Calculated properties

According to GAM, Nb2Hf2CN3 (space group Cmmm) has a cell volume per atom of 11.5 Å^3/atom.
According to PET-OMAD-S (machine-learned potential), Ca4O3S (space group I-42m) (12 GPa) has a cell volume per atom of 15.1 Å^3/atom.
According to Stillinger-Weber (force field), CdHgSe2 (space group Pmc21) has a cell volume per atom of 27.9 Å^3/atom.
At the r2SCAN level, CdBeSi2As4 (space group I-4) (ε_[001] = -2.25%, uniaxial) shows a cell volume per atom of 21.2 Å^3/atom.
At the r2SCAN level, W (space group Pm-3n) (-0.75% biaxial strain in the (001) plane) shows a cell volume per atom of 15.9 Å^3/atom. When unstrained W (Pm-3n) is measured, the volume is 16.42 Å³/atom (diffraction).
At the vdW-DF3-opt2 level, Ca2AlTaO6 (space group R-3) shows a cell volume per atom of 11.2 Å^3/atom.
At the r2SCAN level, SnZn2GeAs4 (space group I-4) shows a cell volume per atom of 23.9 Å^3/atom.
At the rVV10 level, SnGeO2 (space group P4mm) (-3% (001) biaxial strain) shows a cell volume per atom of 16.2 Å^3/atom.
At the SevenNet-0 (machine-learned potential) level, Y2Ni2Te (space group P-6m2) (+1% biaxial strain in the (0001) plane) shows a cell volume per atom of 22.7 Å^3/atom.
At the rev-vdW-DF2 level, Ag3Rb3Sb2 (space group R-3m) shows a cell volume per atom of 33.9 Å^3/atom.
At the PBEsol level, Cu3BaO4 (space group Cmmm) (+2% (010) biaxial strain) shows a cell volume per atom of 15.1 Å^3/atom. As measured, unstrained Cu3BaO4 (Cmmm) has a volume of 14.97 Å³/atom (diffraction).
According to r2SCAN, ZnHgSSe (space group P3m1) (+2% (0001) biaxial strain) has a cell volume per atom of 24.8 Å^3/atom.